PET-MAD-S 1.6 (machine-learned potential) run on CuAu-ordered AlGaN2 finished: bulk modulus K = 198 GPa
PBEsol run on SnTe4Zr (P-4m2, No. 115) finished: ρ_calc = 6.499 g/cm3, mean nearest-neighbour distance = 2.933 Å, lattice parameter along the a axis = 4.947 Å, c-axis length = 7.520 Å, mean bond length between the Te site and its 2 nearest neighbours = 2.933 Å
r²SCAN run on rock-salt GaN (Fm-3m, No. 225) finished: calculated energy band gap = 1.10 eV [lab value: GaN (hexagonal, P63mc): band gap 3.4 eV]
RPBE run on Pd2TiZn (P4/mmm, No. 123), biaxially strained by +3% in the (001) plane, cell otherwise fixed finished: DOS near EF (about ±0.2 eV) = 0.976 states/eV per atom, average Fermi velocity = 2.698 10⁵ m/s, energy relative to the unstrained structure = 23.70 meV/atom, mean in-plane stress σ∥ (positive = tensile) = 7.493 GPa
PBE run on InS2SbTe (Imm2, No. 44) finished: lattice parameter along the a axis = 7.809 Å, unit-cell parameter b = 9.077 Å, c-axis length = 9.728 Å, ρ_calc = 4.126 g/cm3, mean nearest-neighbour distance = 2.589 Å
LDA run on BiI3 (P-31m, No. 162) finished: elastic modulus C33 = 18.67 GPa, elastic modulus C44 = 4.81 GPa, Poisson's ratio (Voigt–Reuss–Hill average) = 0.279
PET-OMat-S+D3(BJ) (machine-learned potential) run on Hf2MgO6Zn (R3, No. 146), biaxially strained by +1% in the (11-20) plane, cell otherwise fixed finished: energy relative to the unstrained structure = 2.769 meV/atom, mean in-plane stress σ∥ (positive = tensile) = 3.717 GPa
AM05 run on Ag3Bi2Cu3 (Pmm2, No. 25) finished: DOS near EF (about ±0.2 eV) = 0.370 states/eV per atom
PET-OMat-S (machine-learned potential) run on Ag3Cu2PdSn2 (Pm, No. 6) finished: Voigt–Reuss–Hill shear modulus = 25.81 GPa, Hill-averaged Young's modulus = 70.88 GPa
PBE run on BaAu4S6 (R-3m) finished: formation energy per atom = -0.30 eV atom⁻¹
EAM (force field) run on PtCu3Al4 (P4/mmm), +3% biaxial strain in the (001) plane, other dimensions held (remark: doubtful: it relaxed to a cell whose proportions differ from the given one's by over 8%) finished: energy relative to the unstrained structure = 13.99 meV/atom, mean in-plane stress σ∥ (positive = tensile) = 4.880 GPa
PBEsol run on AuPdSn8 (C222, No. 21), +0.8% (010) biaxial strain (remark: doubtful) finished: energy relative to the unstrained structure = 0.881 meV/atom
PBEsol run on GeO6Si2 (C2, No. 5), keeping the ZrSi2O6 lattice finished: calculated energy band gap = 3.48 eV
GFN1-xTB (tight binding) run on Al4AsP3 (Amm2, No. 38), biaxially strained by +2% in the (001) plane, cell otherwise fixed finished: energy relative to the unstrained structure = 7.702 meV/atom, mean in-plane stress σ∥ (positive = tensile) = 2.656 GPa
PBEsol run on Mo2NbTaW2 (Amm2, No. 38) finished: lattice parameter along the a axis = 3.178 Å, unit-cell parameter b = 4.519 Å, c-axis length = 13.46 Å, ρ_calc = 14.32 g/cm3, mean nearest-neighbour distance = 2.716 Å, smallest first-neighbour distance of tantalum = 2.762 Å
PBEsol run on Al2LaO6Y (I-42m, No. 121), -1.2% uniaxial deformation along [110] finished: volume per atom = 10.4 Å3/atom
rev-vdW-DF2 run on WSeTe (P63mc) finished: formation energy per atom = -0.28 eV atom⁻¹
PBE run on AgORb (I4/mmm, No. 139), -1% (001) biaxial strain finished: volume per atom = 25.4 Å3/atom [lab value: unstrained AgORb (I4/mmm): volume 23.74 Å³/atom (diffraction)]
PBE+D3(BJ) run on Ga4Se3Te3 (Cm, No. 8) finished: Ga-site bond distance averaged over the first neighbor shell = 2.711 Å
r²SCAN run on ReO3-type O3W, +1.6% (110) biaxial strain finished: volume per atom = 14.1 Å3/atom [lab value: unstrained O3W (P21/c): volume 13.24 Å³/atom (diffraction)]
SevenNet-0 (machine-learned potential) run on CFeO2Sr (P4/mmm, No. 123), -3% uniaxial deformation along [001] finished: volume per atom = 11.6 Å3/atom
MACE-MPA-0 (machine-learned potential) run on KO6Ti2Y (P4/mmm, No. 123) finished: volume per atom = 11.8 Å3/atom
MACE-MPA-0 (machine-learned potential) run on CaRuO2S (P4/mmm) finished: bulk modulus K = 83 GPa
HSE06@PBE run on GaAl5P5As (Cm) finished: calculated min. direct gap = 2.555 eV